Simulation summary

wurtzite BeO (space group P63mc), -0.8% uniaxial strain along [0001] by PET-OMAD-S+D3(BJ) (machine-learned potential) => V/N 6.7 Å^3/atom; vs observed: unstrained BeO (P63mc): volume 6.90 Å³/atom (diffraction)
In₂B₂P₃As (space group No. 25) by DFT (PBEsol) => longest In bond length in the first coordination shell 2.559 angstrom
Zr₂InC MAX phase (space group No. 194), +2% (0001) biaxial strain, out-of-plane dimension fixed by DFT (PBEsol) => E_strain 13.97 meV atom⁻¹, mean in-plane normal stress in the tension-positive convention 6.132 GPa
half-Heusler yttrium platinum antimonide, ε_biax = -2% in the (001) plane by DFT (PBE) => V/N 23.6 Å^3/atom; vs observed: unstrained YPtSb (F-43m): volume 23.05 Å³/atom (diffraction)
Hf₂Nb₂CrN₅ (space group No. 139), ε_biax = -2.4% in the (001) plane by r2SCAN meta-GGA => DOS within ~0.2 eV of EF 0.331 states/eV per atom, spin polarization near the Fermi level 13.02 %, highest spin moment of any atom 2.869 μ_B
CrFeNi₂ (space group No. 47) by DFT (PBE) => a-axis lattice constant 2.514 angstrom, length of lattice vector b 3.636 angstrom, unit-cell parameter c 4.966 angstrom, mass per unit volume 8.241 g/cm3, ⟨dNN⟩ 2.479 angstrom, shortest Ni–neighbor distance in the first coordination shell 2.476 angstrom
2H-SnS2 (space group P-3m1) by PBE+D3(BJ) => V/N 22.5 Å^3/atom
ordered WS₁.₇₅Se₀.₂₅ (space group No. 156), -3% uniaxial deformation along [112̄0] by rev-vdW-DF2 => V/N 17.9 Å^3/atom
MgH4ZnO4 (space group P2/m), +1.2% biaxial strain in the (100) plane by PBE+D3(BJ) (remark: without LO-TO splitting) => highest-frequency Γ mode without LO–TO splitting 3714 cm-1
ordered Mg₀.₅Hg₀.₂₅Zn₀.₂₅O (space group No. 38) by DFT-LDA (remark: doubtful) => directional harmonic mean hole mass ⟨1/mh*⟩⁻¹ 0.822 m_e
α-Zn3P2 (space group P42/nmc) by PET-OMat-S (machine-learned potential) => V/N 18.8 Å^3/atom; vs observed: volume 18.59 Å³/atom (diffraction)
ordered W₀.₆Mo₀.₄Si₂ (space group No. 12), +1% uniaxial deformation along [010] by DFT (PBEsol) => DOS within ~0.4 eV of EF 0.124 states/eV per atom, E_strain 1.574 meV atom⁻¹, uniaxial stress (tension positive) 3.800 GPa
AlGa₂N₃ (space group No. 164) by DFT (PBE) => mass per unit volume 6.197 g/cm3, ⟨dNN⟩ 2.092 angstrom, a-axis lattice constant 2.974 angstrom, unit-cell parameter c 7.292 angstrom, average distance from the Ga site to its 6 nearest neighbors 2.123 angstrom
GeBi₂S₂Te₂ (space group No. 44) by PET-OMat-S (machine-learned potential) => E_form -0.13 eV per atom
LiGaGe (space group No. 186), ε_biax = -1% in the (0001) plane by DFT (PBEsol) => V/N 16.9 Å^3/atom; vs observed: unstrained LiGaGe (P63mc): volume 17.07 Å³/atom (diffraction)
rhodium monosilicide (space group No. 14), -2.4% uniaxial deformation along [001] by optB86b-vdW (remark: doubtful: the average over energy may be far from the value at the Fermi level itself, and can even change the other way) => DOS within ~0.2 eV of EF 0.084 states/eV per atom
ZrTiO4 (space group Cmmm), -0.8% biaxial strain in the (100) plane by r2SCAN meta-GGA => calculated electronic band gap 2.41 eV; vs observed: unstrained ZrTiO4 (alloy, Pbcn): band gap 3.65 eV (diffuse reflectance at room temperature)
HCoS₂ (space group No. 63) by DFT (PBEsol) => V/N 13.4 Å^3/atom
Cs₂MnTe₂ (space group No. 72), -4.5% [010] uniaxial strain, lateral dimensions fixed by r2SCAN meta-GGA => total magnetic moment per atom 1.00 μB per atom
omega-phase titanium by DFT (PBE) => V/N 17.1 Å^3/atom; vs observed: Ti (P63/mmc): volume 17.64 Å³/atom (diffraction)
MgZn₂Te₃ (space group No. 115), under +4.5% shear between [100] and [001] by DFT (PBEsol) => ⟨dNN⟩ 2.660 angstrom, shortest Mg–neighbor distance in the first coordination shell 2.751 angstrom, longest Mg bond length in the first coordination shell 2.785 angstrom
Mn5PtNi4 (space group P4/mmm) by DFT (PBEsol) => V/N 12.3 Å^3/atom
Nb₂SeC (space group No. 44) by SevenNet-0 (machine-learned potential) (remark: doubtful: it relaxed to a cell whose proportions differ from the given one's by over 8%) => bulk elastic modulus 171 GPa
Ti4TaNb2Al9 (space group Pmmm) by DFT-LDA => E_form -0.36 eV per atom
Fe₃GaBi (space group No. 166) by PET-OMat-S (machine-learned potential) => E_form 0.14 eV per atom
LaFeSc₂O₆ (space group No. 121) by DFT (PBEsol) (remark: not the ground state) => V/N 12.0 Å^3/atom
aluminium trichloride (space group No. 12), +2.4% (001) biaxial strain, out-of-plane dimension fixed by HSE06@PBE => calculated Eg (direct) 6.610 eV
Sn2Si2CGe3 (space group R3m) by DFT-LDA => E_form 0.52 eV per atom
Na3Cl2Br (space group P-6m2), +3% biaxial strain in the (0001) plane by HSE06+D3(BJ) => calculated Eg (direct) 5.231 eV
Bi₃Se₄Br (space group No. 12), +0.8% uniaxial deformation along [010] by BLYP+D3(BJ) => calculated Eg (direct) 1.054 eV
Sb2Te3 (space group R-3m), +1% biaxial strain in the (0001) plane by PET-MAD-S 1.6+D3(BJ) (machine-learned potential) => E_strain 1.170 meV atom⁻¹, mean in-plane normal stress in the tension-positive convention 0.560 GPa
Y₂ScAlO₆ (space group No. 187), ε_biax = +1% in the (0001) plane by DFT (PBEsol) => a-axis lattice constant 3.545 angstrom, unit-cell parameter c 11.60 angstrom, mass per unit volume 4.549 g/cm3, ⟨dNN⟩ 2.010 angstrom, shortest Sc–neighbor distance in the first coordination shell 2.046 angstrom, longest Sc bond length in the first coordination shell 2.047 angstrom